Hf2ZrC2Si [P3m1], -1.2% biaxial strain in the (0001) plane by PBEsol => calculated Eg 0.00 eV
body-centered cubic Ni by PBEsol => magnetic moment 0.52 μB/atom [measured: Ni (bcc, Im-3m): saturation moment per atom = 0.52 μB (film under 3.5 nm thick on GaAs(001))]
MoSSe, two-dimensional structure by PBEsol (remark: doubtful) => electron work function 4.48 eV
PtZnO2 [P4/nmm] by PBE => calculated smallest valence-to-conduction band gap at the same k-point 0.802 eV
InTe [R3m] by PBE+D3(BJ) => volume 35.2 Å^3/atom [measured: InTe (Fm-3m): volume = 29.22 Å³/atom (diffraction)]
CuAl [P-6m2] by MACE-MPA-0 (machine-learned potential) => volume 13.5 Å^3/atom [measured: CuAl (C2/m): volume = 14.03 Å³/atom (diffraction)]
CrLaKO3 [C2], +2.4% biaxial strain in the (001) plane by PBEsol => maximum local spin moment 2.504 μ_B, strain-induced change in total energy 10.25 meV per atom, average in-plane normal stress (+ tensile, − compressive) 4.470 GPa
beta-brass (ZnCu) by revPBE+D3(BJ) => density of electronic states g(E) within roughly 0.2 eV on either side of the Fermi level 0.252 states/eV per atom, ⟨vF⟩ 13.45 10⁵ m/s, direction-averaged Drude plasma frequency 9.613 eV, orientation-averaged ρλ product 7.216 10⁻¹⁶ Ω m²
MnPS3, two-dimensional structure, +1.5% biaxial strain in its plane by PBE => magnetic moment 1.00 μB/atom
MoTiZr2Se8 [P2/m], -4.5% uniaxial strain along [010], other dimensions held by vdW-DF-cx (remark: doubtful: the average over energy may be far from the value at the Fermi level itself, and can even change the other way) => density of electronic states g(E) within roughly 0.4 eV on either side of the Fermi level 0.460 states/eV per atom
Ni5Pt3CoFe3 [Pmm2], +3% biaxial strain in the (001) plane, other dimensions held by PBE => magnetic moment 1.28 μB/atom
HfSiO4 [F-43m], -1.5% biaxial strain in the (001) plane by PBEsol => volume 22.7 Å^3/atom [measured: unstrained HfSiO4 (I41/amd): volume = 10.73 Å³/atom (diffraction)]
RuCo [Pm], +1.5% biaxial strain in the (001) plane by PBEsol => magnetic moment 0.45 μB/atom
ScGaCu2O4 [P-3m1], +5.4% shear strain between [11-20] and [0001] by PBE => calculated smallest valence-to-conduction band gap at the same k-point 1.578 eV
2H delafossite InCuO2, +2.4% biaxial strain in the (0001) plane by PBE (remark: without LO-TO splitting) => highest-frequency Γ mode without LO–TO splitting 670 cm^-1 [measured: unstrained InCuO2 (3-layer polytype, R-3m): highest zone-centre phonon = 678 cm⁻¹ (powder, Raman)]
ReK2F4Cl2 [P4/mmm], at 3 GPa by PBE => relative volume variation -14.70 %